DFT results

When TaPd [P4/nmm, No. 129] is calculated with PET-OMat-S (machine-learned potential), the volume is 16.7 Å³ per atom.
We ran PBEsol on cubic Cs<sub>2</sub>NaAlF<sub>6</sub> [Fm-3m, No. 225] (under biaxial strain of -2% in the (001) plane) and found that its volume is 15.6 Å³ per atom. When unstrained Cs2NaAlF6 (R-3m) is measured, the volume is 16.42 Å³/atom (diffraction).